Calculated properties

| Compound | Space group | Case | Theory | Result | lab value |
|---|---|---|---|---|---|
| Sc6FeSb2 | P-62m | Pb incorporated on the Sb sublattice, 1 in 6 | PBEsol | unit cell dimension a 7.572 Å; lattice parameter c 3.851 Å; mean distance between the dopant and its 9 nearest neighbours 3.031 Å; relative variation of the volume per atom 0.574 % | - |
| RuBr3 | P63/mcm | - | PBE+D3(BJ) | unit cell dimension a 6.410 Å; lattice parameter c 5.833 Å | a = 6.487, c = 5.859 Å (293 K, diffraction) |
| BaFe2S4 | I4/m | - | LDA | unit cell dimension a 7.264 Å; lattice parameter c 4.947 Å; ρ 4.800 g/cm3; avg. NN distance r_NN 2.242 Å; minimum interatomic distance 2.085 Å | - |
| IrSn2 | Fm-3m | Sb incorporated on the Sn sublattice, 12.5% Sb | PBEsol | unit cell dimension a 6.344 Å; mean distance between the dopant and its 4 nearest neighbours 2.734 Å; relative variation of the volume per atom 0.298 % | - |
| W3MoSi8 | Pmmm | Al substituting for Si (next to 5 Si and 5 W), 1 in 16 | PBE | unit cell dimension a 3.225 Å; cell parameter along the b axis 6.459 Å; lattice parameter c 7.918 Å; mean distance between the dopant and its 10 nearest neighbours 2.651 Å; relative variation of the volume per atom 0.644 % | - |
| WMoSe2Te2 | P3m1 | - | r2SCAN+D3(BJ) | unit cell dimension a 3.415 Å; lattice parameter c 13.60 Å | - |
| GeSi9 | Cm | P substituting for Si (site 8 of 9), 1 in 27 | r²SCAN | unit cell dimension a 12.77 Å; cell parameter along the b axis 3.864 Å; lattice parameter c 9.415 Å; mean distance between the dopant and its 4 nearest neighbours 2.341 Å; relative variation of the volume per atom -0.846 % | - |
| low quartz (silica) | - | - | PBE | unit cell dimension a 5.024 Å; lattice parameter c 5.518 Å; ρ 2.482 g/cm3; avg. NN distance r_NN 1.636 Å; minimum interatomic distance 1.636 Å | a = 4.913 Å (low quartz (α-quartz)), density = 2.65 g/cm³ (β-quartz (low-temperature form, trigonal), 293 K) |
| Ga4AlAs5 | Cm | - | LDA | unit cell dimension a 13.21 Å; cell parameter along the b axis 3.986 Å; lattice parameter c 9.755 Å; ρ 5.057 g/cm3; avg. NN distance r_NN 2.438 Å; conventional unit-cell parameter β 119.5 deg | - |
| AlGaP2Se8 | C2 | - | PBEsol | unit cell dimension a 8.807 Å; cell parameter along the b axis 8.312 Å; lattice parameter c 8.141 Å; conventional unit-cell parameter β 90.11 deg | - |
| HfTi2N2O | I4mm | - | LDA | unit cell dimension a 3.048 Å; lattice parameter c 12.87 Å | - |
| palladium silicide | Pnma | - | r²SCAN | unit cell dimension a 6.347 Å; cell parameter along the b axis 3.678 Å; lattice parameter c 7.301 Å | - |